{"compound": "CaCo2Sb2(101) slab", "space_group": "I4/mmm", "system": "11.8 Å film", "method": "DFT-PBEsol", "remark": "doubtful", "work function [eV]": 4.55}
{"compound": "Cu2Sc2Zn3(100) slab", "space_group": "C2/m", "system": "8.3 Å film", "method": "r2SCAN+D3(BJ)", "work function [eV]": 3.39}
{"compound": "LaNi2PSn(100) slab", "space_group": "P4/nmm", "system": "4.3 Å film", "method": "HSEsol", "work function [eV]": 3.98}
{"compound": "Bi2CuO4(100) slab", "space_group": "I4/mmm", "system": "5.9 Å film", "method": "DFT-HSE06", "remark": "doubtful", "work function [eV]": 4.71, "experiment": "Bi2CuO4 (P4/ncc): work function = 5.79 eV (film, UPS secondary-electron cutoff)"}